1. RuSn3Pb5 [Amm2]: LDA electronic density of states near the Fermi level (within about 0.4 eV) 0.596 states/eV per atom
2. monoclinic YNi4Cu8 [C2/m], neutral point defect H_i, supercell of 26 atoms: GGA-PBEsol electronic density of states near the Fermi level (within about 0.4 eV) 0.576 states/eV per atom
3. rhombohedral LaYSeS [R3m], neutral point defect v_S, supercell of 28 atoms: r²SCAN electronic density of states near the Fermi level (within about 0.4 eV) 0.506 states/eV per atom
4. B2 ScPd, point defect Au_Pd, 1 out of 16: HSE electronic density of states near the Fermi level (within about 0.4 eV) 0.505 states/eV per atom
5. Ti5Ge3 [P63/mcm], Si substituting for Ge, 1 in 12: HSEsol electronic density of states near the Fermi level (within about 0.4 eV) 0.418 states/eV per atom
6. trigonal TaW3S5Se3 [P3m1], point defect Nb_W (site 1 of 3), 1 out of 9: r²SCAN electronic density of states near the Fermi level (within about 0.4 eV) 0.254 states/eV per atom
7. Y5Ir2Sb [I4/mcm], La substituting for Y (3-fold site), 10% La: r²SCAN electronic density of states near the Fermi level (within about 0.4 eV) 0.812 states/eV per atom
8. rhombohedral Zr2Ti2VC5 [R-3m], neutral point defect Va_V, supercell of 40 atoms: vdW-DF3-opt1 electronic density of states near the Fermi level (within about 0.4 eV) 0.289 states/eV per atom
9. orthorhombic ruthenium diboride, point defect Be_Ru, 1 out of 8: r²SCAN+SOC electronic density of states near the Fermi level (within about 0.4 eV) 0.230 states/eV per atom
10. Fe3Ge [Pm-3m]: PBEsol+SOC electronic density of states near the Fermi level (within about 0.4 eV) 0.969 states/eV per atom, maximum local spin moment 2.195 μB, largest magnitude of the atomic orbital moment μ_L 0.065 μB [measured: ordered moment = 2.2 μB (for Fe, by magnetisation measurements)]
11. orthorhombic Sc4As3Te [Cmmm]: r²SCAN+D3(BJ)-ATM+SOC electronic density of states near the Fermi level (within about 0.4 eV) 0.292 states/eV per atom
12. hexagonal MgCu2 [P6_3/mmc]: LDA electronic density of states near the Fermi level (within about 0.4 eV) 0.358 states/eV per atom
13. CeNi2Si2 [I4/mmm], neutral Ce vacancy, 25-atom cell: HSE electronic density of states near the Fermi level (within about 0.4 eV) 0.679 states/eV per atom
14. triclinic Zr5V2C2N5 [P1], neutral point defect Va_N (site 5 of 5), supercell of 28 atoms: LDA (remark: doubtful: the cells may differ in a second way, such as a distortion that only some of them made, so their differences needn't come from the stated change) electronic density of states near the Fermi level (within about 0.4 eV) 0.394 states/eV per atom
15. monoclinic SnGe9 [Cm], point defect P_Ge (site 4 of 5), 1 out of 27: r²SCAN electronic density of states near the Fermi level (within about 0.4 eV) 0.175 states/eV per atom
16. cubic Nb (niobium metal) [Im-3m], point defect Ba_Nb, Ba doping level: 12.5%: WC electronic density of states near the Fermi level (within about 0.4 eV) 1.273 states/eV per atom
17. MgPt2In [P4/mmm], Fe substituting for Pt, 1 in 16: MS-PBEl electronic density of states near the Fermi level (within about 0.4 eV) 0.310 states/eV per atom, spin polarization near E_F -1.24 %, net μ_spin per cell 1.974 μB, maximum local spin moment 2.385 μB
18. monoclinic HfZrTaSe6 [Cm]: rMGGAC electronic density of states near the Fermi level (within about 0.4 eV) 0.342 states/eV per atom
19. tetragonal Nb2PtPd9 [P4/mmm], point defect In_Pd (site 3 of 4), 1 out of 18: GGA-PBEsol electronic density of states near the Fermi level (within about 0.4 eV) 0.751 states/eV per atom
20. SnGe5Si8 [R3m]: optB88-vdW electronic density of states near the Fermi level (within about 0.4 eV) 0.090 states/eV per atom
21. cubic PdSe2 (palladium diselenide) [Pa-3], point defect Cr_Pd, 1 out of 8: AM05+SOC electronic density of states near the Fermi level (within about 0.4 eV) 0.594 states/eV per atom, net μ_spin per cell 2.419 μB, maximum local spin moment 2.685 μB, largest magnitude of the atomic orbital moment μ_L 0.007 μB
22. tetragonal RuNi4Al5 [P4/m], neutral point defect v_Al (8-fold site), supercell of 30 atoms: HSE electronic density of states near the Fermi level (within about 0.4 eV) 0.339 states/eV per atom
23. hexagonal LaRh3Ga2 [P6/mmm]: optB88-vdW electronic density of states near the Fermi level (within about 0.4 eV) 0.491 states/eV per atom
24. MnFeCo3Ni3 [Pmmm], Cu substituting for Mn, 1 in 4: r²SCAN+rVV10 electronic density of states near the Fermi level (within about 0.4 eV) 0.736 states/eV per atom, spin polarization near E_F -59.99 %, net μ_spin per cell 52.16 μB, maximum local spin moment 3.517 μB
25. rhombohedral Pt6Al8Si [R-3]: r²SCAN+SOC electronic density of states near the Fermi level (within about 0.4 eV) 0.173 states/eV per atom
26. monoclinic GeSi4C2 [Cm], neutral point defect H_i, supercell of 42 atoms: SCAN electronic density of states near the Fermi level (within about 0.4 eV) 0.126 states/eV per atom
27. orthorhombic V3Pd5 [Cmmm], neutral point defect Va_Pd (site 3 of 3), supercell of 32 atoms: r²SCAN+D3(BJ) (remark: doubtful: the cells may be in different spin or electronic states, so their differences needn't come from the stated change) electronic density of states near the Fermi level (within about 0.4 eV) 0.927 states/eV per atom, net μ_spin per cell 20.44 μB
28. Pd4Ag5 [I4/mmm], Mg substituting for Ag (next to 6 Ag and 6 Pd), 1 in 15: r²SCAN+SOC (remark: doubtful) electronic density of states near the Fermi level (within about 0.4 eV) 0.393 states/eV per atom
29. Ti4C3S [P63/mmc], F substituting for C (site 2 of 2), 5.56% F: r²SCAN electronic density of states near the Fermi level (within about 0.4 eV) 0.335 states/eV per atom
30. orthorhombic TiMoSiGe [Pmm2], point defect In_Ge, 1 out of 8: r²SCAN electronic density of states near the Fermi level (within about 0.4 eV) 0.628 states/eV per atom
31. cubic Sr3AlO [Pm-3m], neutral point defect v_O, supercell of 40 atoms: OFR2 electronic density of states near the Fermi level (within about 0.4 eV) 0.723 states/eV per atom
32. trigonal Cu3AlGa2Te6 [P31m]: GGA-PBEsol electronic density of states near the Fermi level (within about 0.4 eV) 0.248 states/eV per atom, Hill-averaged shear modulus G_H 17.84 GPa, E_VRH 48.22 GPa, ω_max(Γ) of the simulation cell 335.0 cm-1, energy relative to the composition-weighted average of CuGaTe2 and CuAlTe2 in their P3m1 forms -0.608 meV atom⁻¹, Poisson's ratio (Voigt–Reuss–Hill average) 0.351